Calculated properties

crystal, space group, functional, remark, result, observed
LiNpSbS4, Imma, HSE06 hybrid DFT, -, calculated smallest valence-to-conduction band separation at the same k-point 1.32 eV, -
KAlSb₄, No. 62, r²SCAN+rVV10, -, calculated smallest valence-to-conduction band separation at the same k-point 0.50 eV; calculated band gap including spin-orbit coupling 0.43 eV, -
BaSr₂In₆O₁₂, No. 174, HSE06 hybrid DFT, -, calculated smallest valence-to-conduction band separation at the same k-point 3.56 eV; calculated band gap including spin-orbit coupling 3.46 eV, -
Pr₂Ta₂O₇Cl₂, No. 12, GW (G0W0 from r²SCAN), 4f levels left out, calculated smallest valence-to-conduction band separation at the same k-point 5.32 eV; quasiparticle renormalization factor Z at the VBM 0.76; Z_CBM 0.81; calculated band gap including spin-orbit coupling 4.96 eV; calculated SOC-corrected minimum direct gap 5.25 eV, -
YBiFe₂O₆, No. 146, HSE06 hybrid DFT, -, calculated smallest valence-to-conduction band separation at the same k-point 3.27 eV; calculated band gap including spin-orbit coupling 3.00 eV, -
Na₂LaHgF₈, No. 2, HSE06 hybrid DFT, -, calculated smallest valence-to-conduction band separation at the same k-point 2.33 eV; calculated band gap including spin-orbit coupling 2.06 eV, -
PdSb₂O₄, No. 130, HSE06 hybrid DFT, -, calculated smallest valence-to-conduction band separation at the same k-point 1.45 eV; calculated band gap including spin-orbit coupling 1.16 eV; calculated SOC-corrected minimum direct gap 1.47 eV, -
C₁₂I₄F₆, No. 18, r²SCAN+rVV10, -, calculated smallest valence-to-conduction band separation at the same k-point 3.40 eV; calculated band gap including spin-orbit coupling 3.29 eV, -
Cs₂Li₂SnI₆, No. 12, r²SCAN+rVV10, -, calculated smallest valence-to-conduction band separation at the same k-point 3.05 eV; calculated band gap including spin-orbit coupling 2.62 eV, -
C₂H₅KN₃O₃PS₂, No. 2, HSE06 hybrid DFT, -, calculated smallest valence-to-conduction band separation at the same k-point 4.79 eV; calculated band gap including spin-orbit coupling 4.70 eV, -
β-TeI, C2/m, GW (G0W0 from r²SCAN), -, calculated smallest valence-to-conduction band separation at the same k-point 1.71 eV; quasiparticle renormalization factor Z at the VBM 0.74; Z_CBM 0.76; calculated band gap including spin-orbit coupling 1.23 eV; calculated SOC-corrected minimum direct gap 1.43 eV, "band gap = 0.78 eV (β, single crystal, thermal gap from conductivity, electrical conductivity vs temperature); TeI (P-1): band gap = 1.1 eV (300 K, thermal activation)"
Li₃TlCl₆, No. 146, r2SCAN meta-GGA, -, calculated smallest valence-to-conduction band separation at the same k-point 2.81 eV; calculated band gap including spin-orbit coupling 2.72 eV, -